Simulation summary

Formula & Space group & Theory & Cell volume per atom [A^3/atom] & measured \\
\hline
V$_{2}$BC & No. 38 & DFT (PBEsol) & 8 & - \\
Cd$_{4}$SnTe$_{5}$ & No. 71 & PET-OMAD-S (machine-learned potential) & 28 & - \\
InAlO3 & R-3 & PET-OMAD-S (machine-learned potential) & 11 & - \\
AgAlTe$_{2}$ & No. 166 & MACE-MPA-0 (machine-learned potential) & 25 & AgAlTe2 (I-42d): volume 29.31 Å³/atom (diffraction) \\
TaVRh$_{2}$ & No. 123 & DFT (PBEsol) & 14 & - \\
Ga$_{4}$AlP$_{4}$Sb & No. 44 & r2SCAN-L & 22 & - \\
BaCaBiTaO$_{6}$ & No. 146 & r2SCAN meta-GGA & 15 & - \\
Pd$_{2}$ZnAl & No. 123 & LAK & 15 & - \\